MgCo4Ga3 (P4/mmm, no. 123); MACE-MPA-0 (machine-learned potential); elastic constant C44 101.7 GPa; Poisson's ratio (Hill average) 0.282; longitudinal speed of sound in a polycrystal 5.603 km/s; transverse speed of sound in a polycrystal 3.089 km/s; elastic Debye temperature 443.6 K
MgAu2In (Fm-3m, no. 225); GGA-PBEsol; elastic constant C44 43.27 GPa; Poisson's ratio (Hill average) 0.414
ScTi4Ga5 (P4/mmm); PET-OMat-S (machine-learned potential); elastic constant C44 91.87 GPa; Poisson's ratio (Hill average) 0.275; longitudinal speed of sound in a polycrystal 5.427 km/s; transverse speed of sound in a polycrystal 3.023 km/s; elastic Debye temperature 395.1 K
Fe2MnPdNi4 (P4/mmm, no. 123); SevenNet-0 (machine-learned potential); elastic constant C44 64.58 GPa; Poisson's ratio (Hill average) 0.356; longitudinal speed of sound in a polycrystal 4.800 km/s; transverse speed of sound in a polycrystal 2.268 km/s; elastic Debye temperature 331.9 K
PdNi6In3Sn2 (P-3m1, no. 164); SevenNet-l3i5 (machine-learned potential); elastic constant C44 15.16 GPa; Poisson's ratio (Hill average) 0.442; longitudinal speed of sound in a polycrystal 3.886 km/s; transverse speed of sound in a polycrystal 1.256 km/s; elastic Debye temperature 171.4 K
3R-silver gallium oxide; SevenNet-0 (machine-learned potential); elastic constant C44 14.21 GPa; Poisson's ratio (Hill average) 0.360
Hf2V3Mo2 (R-3m, no. 166); MACE-MPA-0 (machine-learned potential); elastic constant C44 39.31 GPa; Poisson's ratio (Hill average) 0.409; longitudinal speed of sound in a polycrystal 4.295 km/s; transverse speed of sound in a polycrystal 1.685 km/s; elastic Debye temperature 223.7 K
Fe7Co3PdNi3 (P4mm); PET-OMat-S (machine-learned potential); elastic constant C44 104.7 GPa; Poisson's ratio (Hill average) 0.335; longitudinal speed of sound in a polycrystal 5.389 km/s; transverse speed of sound in a polycrystal 2.688 km/s; elastic Debye temperature 395.1 K
K2NiCoH6 (P-3m1); MACE-MPA-0 (machine-learned potential); elastic constant C44 5.33 GPa; Poisson's ratio (Hill average) 0.285; longitudinal speed of sound in a polycrystal 4.406 km/s; transverse speed of sound in a polycrystal 2.416 km/s; elastic Debye temperature 344.4 K
Hf2FeCu (P4/mmm); MACE-MPA-0 (machine-learned potential); elastic constant C44 32.69 GPa; Poisson's ratio (Hill average) 0.351; longitudinal speed of sound in a polycrystal 3.756 km/s; transverse speed of sound in a polycrystal 1.800 km/s; elastic Debye temperature 237.8 K
Ni6CuGe (P-6m2, no. 187); MACE-MPA-0 (machine-learned potential); elastic constant C44 50.07 GPa; Poisson's ratio (Hill average) 0.337; longitudinal speed of sound in a polycrystal 5.345 km/s; transverse speed of sound in a polycrystal 2.651 km/s; elastic Debye temperature 395.4 K
SrMnAgP (P4/nmm, no. 129); PET-OMat-S (machine-learned potential); elastic constant C44 11.00 GPa; Poisson's ratio (Hill average) 0.319; longitudinal speed of sound in a polycrystal 3.904 km/s; transverse speed of sound in a polycrystal 2.011 km/s; elastic Debye temperature 243.7 K
AgIrS2 (P-3m1, no. 164); r²SCAN; elastic constant C44 -0.93 GPa
CuInTe2 (I-42d); PET-MAD-S 1.6 (machine-learned potential); elastic constant C44 28.07 GPa; Poisson's ratio (Hill average) 0.324; longitudinal speed of sound in a polycrystal 3.478 km/s; transverse speed of sound in a polycrystal 1.774 km/s; elastic Debye temperature 189.9 K; vs lab value: Poisson's ratio 0.313, longitudinal speed of sound 3.52 km/s (at room temperature, by ultrasonic pulse-echo, on a polycrystal), transverse speed of sound 1.853 km/s (polycrystal, 295 K, ultrasonic pulse-echo), Debye temperature 195 K (chalcopyrite)
Rb2KCrI6 (P-3m1, no. 164); SevenNet-l3i5 (machine-learned potential); elastic constant C44 1.18 GPa; Poisson's ratio (Hill average) 0.292
Zr2WAl (P4/mmm, no. 123); PET-MAD-S 1.6 (machine-learned potential); elastic constant C44 43.48 GPa; Poisson's ratio (Hill average) 0.343; longitudinal speed of sound in a polycrystal 4.388 km/s; transverse speed of sound in a polycrystal 2.147 km/s; elastic Debye temperature 267.8 K
LaRu12B6 (R-3m, no. 166); SevenNet-0 (machine-learned potential); elastic constant C44 49.93 GPa; Poisson's ratio (Hill average) 0.390; longitudinal speed of sound in a polycrystal 5.211 km/s; transverse speed of sound in a polycrystal 2.216 km/s; elastic Debye temperature 319.5 K
HfW2N (P4/nmm, no. 129), in the unit cell of HfTa2N; PET-OMAD-S (machine-learned potential); elastic constant C44 109.3 GPa; Poisson's ratio (Hill average) 0.271; longitudinal speed of sound in a polycrystal 4.706 km/s; transverse speed of sound in a polycrystal 2.636 km/s; elastic Debye temperature 356.1 K
ε-tetramanganese nitride; r²SCAN; elastic constant C44 67.13 GPa; largest spin moment on one atom 3.968 μB; Poisson's ratio (Hill average) 0.295; longitudinal speed of sound in a polycrystal 5.478 km/s; transverse speed of sound in a polycrystal 2.952 km/s; elastic Debye temperature 421.1 K; vs lab value: ordered moment 0.9 μB (perovskite type, for Mn, Mn(f) site, antiparallel to Mn(e))
Ni5PdIn9 (P31m, no. 157); PET-OMat-S (machine-learned potential); elastic constant C44 45.56 GPa; Poisson's ratio (Hill average) 0.296; longitudinal speed of sound in a polycrystal 4.162 km/s; transverse speed of sound in a polycrystal 2.239 km/s; elastic Debye temperature 280.6 K
FePdAs (P4/nmm); PET-OMat-S (machine-learned potential); elastic constant C44 3.43 GPa; Poisson's ratio (Hill average) 0.442; longitudinal speed of sound in a polycrystal 4.356 km/s; transverse speed of sound in a polycrystal 1.405 km/s; elastic Debye temperature 196.5 K
LaPt3 (Pm-3m, no. 221); GGA-PBEsol; elastic constant C44 71.74 GPa; Poisson's ratio (Hill average) 0.341; longitudinal speed of sound in a polycrystal 3.901 km/s; transverse speed of sound in a polycrystal 1.915 km/s; elastic Debye temperature 243.9 K
YMnNiGe2 (I-4m2, no. 119); PET-OMat-S (machine-learned potential); elastic constant C44 56.85 GPa; Poisson's ratio (Hill average) 0.283; longitudinal speed of sound in a polycrystal 4.731 km/s; transverse speed of sound in a polycrystal 2.602 km/s; elastic Debye temperature 336.8 K
Cd3HgSeTe3 (P3m1, no. 156); Stillinger-Weber (force field); elastic constant C44 18.35 GPa; Poisson's ratio (Hill average) 0.304; longitudinal speed of sound in a polycrystal 3.350 km/s; transverse speed of sound in a polycrystal 1.778 km/s; elastic Debye temperature 185.8 K
GaAl3P3As (R3m); GFN1-xTB (tight binding); elastic constant C44 30.70 GPa; Poisson's ratio (Hill average) 0.279; Vickers hardness (empirical estimate) 5.287 GPa; longitudinal speed of sound in a polycrystal 6.122 km/s; transverse speed of sound in a polycrystal 3.388 km/s; elastic Debye temperature 403.1 K
CsNa2Bi (Fm-3m, no. 225), in the unit cell of CsNa2Sb; r²SCAN; elastic constant C44 9.15 GPa; Poisson's ratio (Hill average) 0.266; longitudinal speed of sound in a polycrystal 2.740 km/s; transverse speed of sound in a polycrystal 1.547 km/s; elastic Debye temperature 159.9 K
Co2Ga3 (P-3m1, no. 164); SevenNet-0 (machine-learned potential); elastic constant C44 36.34 GPa; Poisson's ratio (Hill average) 0.349; longitudinal speed of sound in a polycrystal 4.785 km/s; transverse speed of sound in a polycrystal 2.303 km/s; elastic Debye temperature 322.1 K
Ta4GaGeC2 (P-6m2, no. 187); MACE-MPA-0 (machine-learned potential); elastic constant C44 135.8 GPa; Poisson's ratio (Hill average) 0.279; longitudinal speed of sound in a polycrystal 5.243 km/s; transverse speed of sound in a polycrystal 2.901 km/s; elastic Debye temperature 396.8 K
HfAu4 (I4/mmm, no. 139); SevenNet-l3i5 (machine-learned potential); elastic constant C44 13.07 GPa; Poisson's ratio (Hill average) 0.455
CoGaAl (P4_2/mmc, no. 131); SevenNet-l3i5 (machine-learned potential); elastic constant C44 54.02 GPa; Poisson's ratio (Hill average) 0.292; longitudinal speed of sound in a polycrystal 6.055 km/s; transverse speed of sound in a polycrystal 3.280 km/s; elastic Debye temperature 443.6 K
Rb2VSeCl5 (I4mm, no. 107); PET-MAD-S 1.6 (machine-learned potential); elastic constant C44 11.18 GPa; Poisson's ratio (Hill average) 0.262; longitudinal speed of sound in a polycrystal 3.070 km/s; transverse speed of sound in a polycrystal 1.743 km/s; elastic Debye temperature 191.6 K
TaRu2P2 (P-3m1); SevenNet-l3i5 (machine-learned potential); elastic constant C44 73.43 GPa; Poisson's ratio (Hill average) 0.400; longitudinal speed of sound in a polycrystal 5.415 km/s; transverse speed of sound in a polycrystal 2.212 km/s; elastic Debye temperature 300.2 K